Benchmark for C9H9ClN4O (P-1)

### Volume
| source | value | notes |
|---|---|---|
| r2SCAN+rVV10 | 9.55 Å³/atom | calculated |
| measured | 10.42 Å³/atom | 293 K, diffraction |